Computed values

bismuth oxyselenide (I4/mmm, no. 139), +2.4% biaxial strain in the (110) plane by vdW-DF-cx → calculated E<sub>g</sub> 0.4 eV
Lu2Si2O7 (Fd-3m), +1% uniaxial strain along [110] by MS2 (remark: doubtful: the k-points may have missed a band edge, or a crossing of bands) → calculated E<sub>g</sub> 5.4 eV; vs experimental value: unstrained Lu2Si2O7 (C2/m): optical gap 7.15 eV (10 K, exciton peak in synchrotron VUV luminescence excitation)
HfTi<sub>6</sub>N<sub>7</sub> (C2/m, no. 12), -0.8% uniaxial strain along [001] by revPBE → calculated E<sub>g</sub> 0.0 eV
copper thiogallate (P3m1, no. 156), -1% biaxial strain in the (0001) plane by GGA-PBE → calculated E<sub>g</sub> 0.0 eV; vs experimental value: unstrained CuGaS2 (I-42d): band gap 2.4 eV